First-principles data

With r2SCAN0, we obtain for PtHg (P4/mmm) a volume per atom of 17.3 Å³ per atom. In the lab, it shows a volume of 16.88 Å³/atom (diffraction).